We ran optB88-vdW on LiVF6 (space group C2/m) (uniaxial strain ∥ [001]: +2.4%) and found that its calculated smallest direct gap is 3.050 eV.

When La2Zn2PSbO2 (space group P4mm) (uniaxial strain ∥ [100]: +1.5%) is calculated with sX-LDA, the calculated smallest direct gap is 0.550 eV.

We ran HSE06 hybrid DFT on pyrochlore Lu2Ti2O7 (uniaxial strain ∥ [001]: -1%) and found that its calculated smallest direct gap is 4.279 eV.

We ran r²SCAN+rVV10+SOC on 2H-MoTe2 and found that its calculated smallest direct gap is 1.011 eV. In experiments on it, the smallest direct gap is 1.06 eV (spectroscopic ellipsometry).

We ran HISS+SOC on Rb2Cu2SSe (space group Amm2) (constrained to the Cs2Cu2SSe lattice) and found that its calculated smallest direct gap is 2.922 eV.

We ran r2SCAN meta-GGA on Sr2CdBi2 (space group Cmc21) and found that its calculated smallest direct gap is 0.409 eV.

When Cs5ClI4 (space group Immm) is calculated with HSE06 hybrid DFT, the calculated smallest direct gap is 4.888 eV.

We ran HSE06 hybrid DFT on Cd3ZnS3Te (space group P3m1) ((0001) biaxial strain, ε = +3%) and found that its calculated smallest direct gap is 0.798 eV.

We ran r2SCAN meta-GGA on KNaAsH (space group P3m1) and found that its calculated smallest direct gap is 1.546 eV.

We ran HSE06 hybrid DFT on GeTiO4 (space group Pmmm) (constrained to the GeSiO4 lattice) and found that its calculated smallest direct gap is 3.516 eV.

When CaPbSO6 (space group P312) is calculated with GGA-PBEsol, the calculated smallest direct gap is 1.754 eV.

We ran DD-r²SCANH+SOC on BeMg3SeTeS2 (space group Cm) (uniaxial strain ∥ [010]: +1.6%) and found that its calculated smallest direct gap is 4.154 eV.

When GaScIn2N4 (space group Cm) is calculated with r2SCAN meta-GGA, the calculated smallest direct gap is 2.016 eV.

We ran r2SCAN meta-GGA on Cs3Au3P2 (space group R-3m) (+2.25% strain along the [11-20] axis, no transverse cell relaxation) and found that its calculated smallest direct gap is 1.498 eV.

When InAlN2 (space group R-3m) (at 3 gigapascals) is calculated with HSE06 hybrid DFT, the calculated smallest direct gap is 3.678 eV. Measurements on Al0.5In0.5N (alloy, wurtzite, P63mc) find an optical gap of 2.56 eV (film, sputtered on sapphire, degenerate n-type 10^20-10^21 cm-3, Burstein-Moss shifted).

When Hg2Zn3SeTe4 (space group R3m) (constrained to the Cd2Zn3SeTe4 lattice) is calculated with HSE06 hybrid DFT, the calculated smallest direct gap is 0.459 eV.

When α-B (space group R-3m) (+2.4% biaxial strain in the (0001) plane) is calculated with HSE06 hybrid DFT, the calculated smallest direct gap is 3.010 eV. Measurements on B (amorphous) find a smallest direct gap of 2.08 eV (298 K, onset of direct absorption, tentative assignment, 0.37 um film, optical absorption).

When SiS2 (space group P42/nmc) (constrained to the GeS2 lattice) is calculated with HSE06+D3(BJ), the calculated smallest direct gap is 2.896 eV.

When NaZnAsO4 (space group I-4) (uniaxial strain ∥ [100]: -2%) is calculated with HSE06 hybrid DFT, the calculated smallest direct gap is 5.243 eV.

We ran PBEsol0 on AlB2N3 (space group I-4m2) and found that its calculated smallest direct gap is 5.652 eV.

When wurtzite BeTe is calculated with GGA-PBEsol, the calculated smallest direct gap is 2.743 eV. Measurements on BeTe (F-43m) find a smallest direct gap of 4.1 eV (298 K).

We ran r²SCAN+D3(BJ)-ATM on Hf3S3Se2Te (space group P3m1) ((0001) biaxial strain, ε = +1.5%) (remark: doubtful: the gap is so narrow that the bands may be crossed or inverted) and found that its calculated smallest direct gap is 0.487 eV.

We ran r2SCAN meta-GGA on NaAu2Cl3 (space group I4/mmm) (remark: doubtful) and found that its calculated smallest direct gap is 2.248 eV.

We ran DFT-LDA on Al2Ga2SbAs3 (space group Pmm2) (+1.5% (001) biaxial strain, out-of-plane dimension fixed) and found that its calculated smallest direct gap is 0.487 eV.